Simulation summary

Formula & Symmetry & Case & Theory & Result & experiment \\
\hline
orthorhombic Cr2SbPSe6 & #31 & - & DFT-PBE & volumetric mass density 5.03 g/cm3; energy above the convex hull of competing phases 41 meV/atom; cohesive energy per atom 3.34 eV/atom & - \\
orthorhombic bismuth selenide bromide (BiSeBr) & #62 & - & DD-RSH-CAM with spin-orbit coupling & computed energy by which the lowest direct gap exceeds the band gap with the DD-RSH-CAM functional 0.07 eV & - \\
monoclinic plumbous iodide (PbI2) & #5 & - & DFT-PBE & net magnetization 0.00 μB/atom & - \\
Rb2PdS3 & C2/c & - & DFT-HSE06 & computed Eg (direct) 1.98 eV & - \\
rhombohedral Ce7O12 & #148 & - & DFT-r2SCAN & bulk elastic modulus 146 GPa & - \\
rhombohedral Fe4Co3Ni & #166 & - & DFT-r2SCAN & maximum on-site magnetic moment 3.10 μB; volume magnetization μ0M 2.35 T; absolute DOS spin polarization at EF 74 %; energetic preference for ferromagnetism over the lowest-lying alternative ordering 79 meV per magnetic atom & - \\
hcp indium metal & - & NSP calculation & DFT-PBE & computed band gap Eg 0.00 eV & In (I4/mmm): band gap 0 eV (a metal, no gap) \\
hexagonal CaNi3Si2 & #191 & - & DFT-r2SCAN & formation energy -0.59 eV/atom & - \\
tetragonal LiFeS2 & #122 & - & DFT-PBE & volumetric mass density 2.69 g/cm3; energy above the convex hull of competing phases 82 meV/atom; cohesive energy per atom 3.92 eV/atom & - \\
tetragonal Li3NiO3 & #136 & - & DFT-r2SCAN & volume per atom 9.5 Å3/atom & - \\
SbB3O6 & C2 & - & DFT-PBE & formation energy -2.13 eV/atom & - \\
hexagonal Th2ZrS6 & #189 & - & DFT-HSE06 & computed band gap Eg 0.70 eV & - \\
anti-Th3P4-type Nd4Sb3 & - & - & DFT-PBEsol & ΔE(f → empty bands) in the Hubbard-I limit 5.0 eV & - \\
Sr2CrOsO6 & I4/m & transition: Curie & r2SCAN linear response, Monte Carlo & Curie point from linear-response theory 566 K & Sr2CrOsO6 (double perovskite): Curie temperature 725 K \\
hexagonal ordered Ba0.5Ca0.5CO3 & #176 & - & DFT-r2SCAN & volume per atom 14.3 Å3/atom & Ba0.5Ca0.5CO3 (P21): volume 13.45 Å³/atom (diffraction) \\
IrPt2B2 & R3m & - & DFT-r2SCAN & net magnetization 0.00 μB/atom & - \\
witherite (barium carbonate) & - & - & DFT-r2SCAN & volumetric mass density 4.30 g/cm3; energy above the convex hull of competing phases -391 meV/atom; cohesive energy per atom 6.09 eV/atom & density 4.3 g/cm³ (witherite) \\
tetragonal PrRuSi & #129 & - & DFT-PBE & shear modulus 48 GPa; Young's modulus of elasticity 119 GPa & - \\
Cs2CaH4 & I4/mmm & - & DFT-r2SCAN & net magnetization 0.00 μB/atom & - \\
La2GeBr2 & R-3m & - & rev-vdW-DF2 & formation energy -1.54 eV/atom & - \\
cubic Li3Ir & #225 & - & DFT-r2SCAN & volumetric mass density 6.80 g/cm3; cohesive energy per atom 2.89 eV/atom; total density of states (TDOS) at EF 0.162 per eV per atom & - \\
monoclinic Na3AsF6 & #12 & - & DFT-r2SCAN & volume per atom 14.3 Å3/atom & - \\
θ-aluminum(III) oxide & #12 & - & r2SCAN0 & computed band gap Eg 8.05 eV & band gap 7.4 eV (θ) \\
hexagonal LaPtAl & #194 & - & DFT-r2SCAN & formation energy -1.03 eV/atom & - \\